Calculated properties

Within r2SCAN + SOC, electrons in Ag2BeSiS4 (I-4) is found to have a Seebeck coefficient at 300 K and a carrier concentration of 1e+18 cm⁻³ of -325 μV K⁻¹, a Seebeck coefficient at 300 K and a carrier concentration of 1e+19 cm⁻³ of -146 μV K⁻¹ and a Seebeck coefficient at 300 K and a carrier concentration of 1e+20 cm⁻³ of -61 μV K⁻¹.

wurtzite CdO was studied in r2SCAN meta-GGA, where its Cd-projected mean phonon frequency equals 120 1/cm and its O-projected mean phonon frequency equals 387 1/cm.

Within r2SCAN + SOC, hole transport in K3Nb(O2)4 (I-42m, No. 121) (remark: The holes are so heavy that they may hop rather than move in bands, which the calculation assumes) is found to have a maximum PF/τ at 300 K of 11 ×10¹⁰ W/(m K² s), a maximum PF/τ at 600 K of 12 ×10¹⁰ W/(m K² s) and a maximum PF/τ at 900 K of 11 ×10¹⁰ W/(m K² s).

Within r2SCAN meta-GGA, Ba2NbO(PO4)2F (P21) (remark: signs depend on the cell's orientation) is found to have a NLO coefficient d22 of 0.90 pm/V, a NLO coefficient d16 of -0.54 pm/V, a NLO coefficient d23 of 0.33 pm/V and a NLO coefficient d14 of 0.10 pm/V.

Within PBEsol+U, rhodochrosite (MnCO3) (remark: without LO-TO splitting) is found to have a top zone-centre optical mode of 1412 1/cm. In the lab, it shows a highest zone-centre phonon of 1419 cm⁻¹ (rhodochrosite (calcite type), 300 K, Raman spectroscopy).

UN2 (Fm-3m, No. 225) was studied in r2SCAN meta-GGA, where its E_above_hull equals 0.0 meV atom⁻¹, its cohesive energy Ec equals 6.57 eV per atom, its mass per unit volume equals 12.12 g cm⁻³ and its DFT+SOC formation energy equals -1.621 eV per atom. As measured, it has a density of 11.73 g/cm³ (cubic, theoretical (full) density).

Within r2SCAN meta-GGA, Cr2(CN2)3 (R-3c, No. 167) (T/K = 600) is found to have a 50% quantile of the κL-weighted phonon frequency distribution for a 100 nm grain size of 118 1/cm and a 90% quantile of the κL-weighted phonon frequency distribution for a 100 nm grain size of 245 1/cm.

Within r2SCAN meta-GGA, Ag6PdF12 (R-3, No. 148) is found to have a closest Pd–F contact distance of 1.96 Å and a closest Ag–F contact distance of 2.18 Å.